First-principles data

According to TM, MnFe2Co3 in P4/mmm has a magnetic moment of 2.31 Bohr magnetons per atom.
At the PBEsol level, FeCoNi intermetallic in I4mm shows a magnetic moment of 1.61 Bohr magnetons per atom. Experimentally, Fe0.3333Co0.3333Ni0.3333 (alloy, Fm-3m) has a saturation moment per atom of 1.7 μB (5 K, SQUID magnetometry).
According to HSE06, MgCoO2 in P4/mmm (remark: not the ground state) has a magnetic moment of 0.75 Bohr magnetons per atom.
According to SCAN+rVV10, HfFe4Au in F-43m has a magnetic moment of 1.54 Bohr magnetons per atom.